DFT results

At the HSE06+BSE level, La2ScAlO6 (R-3) (remark: doubtful) shows an E_B of the lowest-lying direct exciton of 0.671 eV, a lowest dipole-allowed exciton energy of 5.388 eV and a n at 589 nm including e–h interaction of 2.118.
According to HSE06+BSE, MgCN2 (R-3m) (biaxially strained by +2% in the (11-20) plane, cell otherwise fixed) has an E_B of the lowest-lying direct exciton of 1.592 eV and a n at 589 nm including e–h interaction of 1.922.
According to HSE06+BSE, SrSiF6 (Fm-3m) has an E_B of the lowest-lying direct exciton of 2.195 eV and a n at 589 nm including e–h interaction of 1.392.
According to HSE06+BSE, SO2 (Ama2) has an E_B of the lowest-lying direct exciton of 2.181 eV, a lowest dipole-allowed exciton energy of 4.134 eV and a n at 589 nm including e–h interaction of 1.919. In the lab, SO2 (Aea2) shows a refractive index of 1.48 (film, at 670 nm, 85 K, two-angle laser interferometry).
According to HSE06+BSE, CsK2InCl4 (P2/m) (at the lattice parameters of RbK2InCl4) has an E_B of the lowest-lying direct exciton of 1.011 eV, a lowest dipole-allowed exciton energy of 3.382 eV and a n at 589 nm including e–h interaction of 2.001.
At the HSE06+BSE level, Cs2H2FCl3 (Fmm2) (-2.4% [100] uniaxial strain) shows an E_B of the lowest-lying direct exciton of 1.009 eV, a lowest dipole-allowed exciton energy of 5.214 eV and a n at 589 nm including e–h interaction of 1.690.
At the HSE06+BSE level, InPS4 (I-4) (+0.5% [001] uniaxial strain) shows an E_B of the lowest-lying direct exciton of 0.384 eV and a n at 589 nm including e–h interaction of 2.578. When unstrained InPS4 (I-4) is measured, the refractive index is 2.4159 (at 643.8 nm, along c).
According to HSE06+BSE, Li2PbF6 (P-31m) has an E_B of the lowest-lying direct exciton of 2.187 eV, a lowest dipole-allowed exciton energy of 3.550 eV and a n at 589 nm including e–h interaction of 1.673.
According to G0W0+BSE, Ca2SSe (P-4m2) has an E_B of the lowest-lying direct exciton of 0.467 eV and a n at 589 nm including e–h interaction of 2.119.
According to HSE06+BSE, zircon-type LuPO4 (I41/amd) (-1.5% uniaxial strain along [001]) (remark: doubtful) has an E_B of the lowest-lying direct exciton of 2.215 eV, a lowest dipole-allowed exciton energy of 5.942 eV and a n at 589 nm including e–h interaction of 1.862. As measured, unstrained LuPO4 (I41/amd) has a refractive index of 1.675 (at 589 nm, in the basal plane).
According to HSE06+BSE, Sb2O3 (Fdd2) has an E_B of the lowest-lying direct exciton of 0.872 eV, a lowest dipole-allowed exciton energy of 3.502 eV and a n at 589 nm including e–h interaction of 2.180. Experiment gives Sb2O3 (valentinite) a refractive index of 2.35 (at 589 nm, orthorhombic).
According to HSE06+BSE, SrAl2Si2O8 (P-3) has an E_B of the lowest-lying direct exciton of 1.010 eV, a lowest dipole-allowed exciton energy of 5.814 eV and a n at 589 nm including e–h interaction of 1.660. When SrAl2Si2O8 (phase not stated) is measured, the refractive index is 1.586 (at 589 nm, greatest principal value).